AuSiP (R3m) | hybrid DFT (HSE06) | calculated least direct gap 1.61 eV
PbZnF6 (R-3) | hybrid DFT (HSE06) | calculated least direct gap 4.09 eV
LiGaS2 (I-42d) | r²SCAN+rVV10 | calculated least direct gap 3.64 eV [experimental value: LiGaS2 (orthorhombic Pna21): band gap 4.15 eV (single crystal, optical absorption)]
WO2F2 (Cmcm) | hybrid DFT (HSE06) | calculated least direct gap 5.53 eV
HfS2 (P-3m1) | hybrid DFT (HSE06) | calculated least direct gap 2.87 eV
ZrSn2O6 (P-31m) | hybrid DFT (HSE06) | calculated least direct gap 5.02 eV
Sr2SnI6 (R-3m) | hybrid DFT (HSE06) | calculated least direct gap 2.79 eV
NaNbTe2 (R3m) | hybrid DFT (HSE06) | calculated least direct gap 1.19 eV
RbAlS2 (C2/c) | hybrid DFT (HSE06) | calculated least direct gap 4.32 eV | density 2.50 g/cm³
KNbMoO6 (R3m) | hybrid DFT (HSE06) | calculated least direct gap 3.25 eV
LiCaBi (Pnma) | hybrid DFT (HSE06) | calculated least direct gap 1.10 eV
tetragonal BiOBr (P4/nmm) | hybrid DFT (HSE06) | calculated least direct gap 3.34 eV [experimental value: smallest direct gap 3.0 eV (293 K, optical absorption)]
PTeI (P3m1) | hybrid DFT (HSE06) | calculated least direct gap 1.25 eV
CaLu2Se4 (P2/m) | hybrid DFT (HSE06) | calculated least direct gap 1.92 eV
CuNbO3 (R3c) | hybrid DFT (HSE06) | calculated least direct gap 1.84 eV [experimental value: CuNbO3 (C2/m): smallest direct gap 2.09 eV (powder, diffuse reflectance)]
KNb5O13 (Pbcm) | hybrid DFT (HSE06) | calculated least direct gap 4.03 eV
Rb2TaNbN4 (I-4) | hybrid DFT (HSE06) | calculated least direct gap 3.29 eV
ScAl3N4 (Pmn21) | hybrid DFT (HSE06) | calculated least direct gap 5.06 eV
Cs2SbI5 (P4/mmm) | hybrid DFT (HSE06) | calculated least direct gap 0.63 eV
BaBiCuS3 (P21/m) | hybrid DFT (HSE06) | calculated least direct gap 1.85 eV
Cu2C6N5H4Br (Cc) | hybrid DFT (HSE06) | calculated least direct gap 2.56 eV
SrBi2Po4 (R-3m) | hybrid DFT (HSE06) | calculated least direct gap 0.43 eV
Ga2(NH2)Cl4 (P1) | hybrid DFT (HSE06) | calculated least direct gap 4.96 eV
ScOF (Pmn21) | DFT (r2SCAN) | calculated least direct gap 5.03 eV
AgBSe2 (I-42d) | r²SCAN+rVV10 | calculated least direct gap 2.06 eV
Zn2Pt3O8 (P63mc) | DFT (r2SCAN) | calculated least direct gap 1.47 eV
rhombohedral NaAsF6 (R-3) | hybrid DFT (HSE06) | calculated least direct gap 8.36 eV
PbZrO3 (Pnma) | r²SCAN+rVV10 | calculated least direct gap 3.08 eV
PbO (P21/m) | hybrid DFT (HSE06) | calculated least direct gap 3.22 eV [experimental value: PbO (P4/nmm): smallest direct gap 2.84 eV (300 K, optical absorption)]
BiTaO2F4 (I-4m2) | hybrid DFT (HSE06) | calculated least direct gap 4.61 eV | calculated band gap with spin-orbit coupling 3.24 eV
NaBiF4 (R-3m) | hybrid DFT (HSE06) | calculated least direct gap 5.96 eV
GaB2F7 (C2) | hybrid DFT (HSE06) | calculated least direct gap 6.52 eV